Task: estimate the WC result for Mo2RhCoAl4 in R-3m (at 12 GPa).
Answer: magnetic moment 0.32 μB/atom

Q: What does DFT-PBEsol give for PbSiC2 in P3m1?
A: The theoretical band gap is 0.73 eV.

Task: estimate the RPBE result for TaMnPtAl in F-43m.
Answer: volume 15.1 Å³/atom

Q: What does DFT-PBEsol give for Li9P2N in R-3m?
A: The static dielectric constant is 11.1.

Task: estimate the DFT-PBE result for TaWN2 in P3m1 ((11-20) in-plane biaxial strain of +1%).
Answer: density of states within about 0.2 eV of the Fermi level 0.797 states/eV per atom, mean Fermi velocity 2.618 10⁵ m/s, energy relative to the unstrained cell 2.902 meV/atom and mean in-plane stress, positive in tension 3.567 GPa

Task: estimate the PBE+D3(BJ) result for CdCl2 in R-3m ((0001) in-plane biaxial strain of +1%).
Answer: volume 25.5 Å³/atom
When unstrained CdCl2 (R-3m) is measured, the volume is 24.94 Å³/atom (diffraction).

Q: What does SCAN give for Co2Ir in I4/mmm?
A: The magnetic moment is 0.00 μB/atom.

Task: estimate the DFT-PBE result for Pb2SSe in Pmmn.
Answer: theoretical band gap 0.45 eV
When PbS0.5Se0.5 (alloy, Fm-3m) is measured, the band gap is 0.33 eV (300 K).